First-principles data

[DFT-PBE] CoCuSi2 in Pmn21, (100) surface, 3.4 Å film: density of states within about 0.2 eV of the Fermi energy = 0.539 states/eV per atom
[DFT-r2SCAN] SnGeSb2Te5 in No. 8, neutral Li_i, 36-atom supercell, referenced to the pure elements (remark: doubtful: it includes the strain energy of another functional's geometry): energy of formation = -1.71 eV
[MACE-MPA-0 (machine-learned potential)] indium gallium phosphide InGa2P3 in No. 119, Ge_Ga, 1/10 substitution: substitutional energy = 1.25 eV
[DFT-PBEsol] rock salt scandium antimonide(001) slab in No. 225, slab thickness = 14.7 Å (remark: doubtful: it includes the strain energy of another functional's geometry): γ_surf = 0.67 J/m^2
[MACE-MPA-0 (machine-learned potential)] sodium thallium oxide NaTlO2 in No. 166, In_Tl, 1/7 substitution: substitutional energy = -2.26 eV
[GFN1-xTB (tight binding)] niobium diselenide (NbSe2), atomically thin sheet: density of states within about 0.4 eV of the Fermi energy = 1.103 states/eV per atom
[DFT-PBEsol] tungsten titanium oxide WTiO4 in No. 31, (100) face, slab thickness = 8.5 Å: work function φ = 3.47 eV
[DFT-PBEsol] barium lead titanium oxide BaPbTi2O6 in No. 107, neutral Ti_i, simulation box of 30 atoms (remark: doubtful: the moment doesn't fit the electron count, so bands are partly filled on this k-mesh): total magnetic moment per cell = 1.085 Bohr magnetons, largest single-site spin moment (m_max) = 0.390 Bohr magnetons
[DFT-PBE] Si2CGe in No. 156, Ga_Si (next to 1 Ge and 3 Si), 12.5% Ga doping: lattice parameter a = 3.503 angstrom, c = 6.051 angstrom, average distance from the dopant site to its 4 nearest neighbors = 2.342 angstrom, atomic volume change ΔΩ/Ω_0 = -0.115 %
[DFT-r2SCAN] cobalt nickel silicide CoNi3Si8 in No. 65: density of states within about 0.4 eV of the Fermi energy = 0.157 states/eV per atom
[DFT-r2SCAN] cubic BaSnO3 in Pm-3m: cell volume per atom = 14.1 Å3/atom; vs measured: volume 13.87 Å³/atom (diffraction)
[DFT (LDA)] In2CS in No. 156, Sn_In (4-fold site), (0001) biaxial strain ε_∥ = +1% (ordered-cell indexing), 25% Sn (remark: doubtful): total magnetic moment per cell = 0.191 Bohr magnetons, largest single-site spin moment (m_max) = 0.049 Bohr magnetons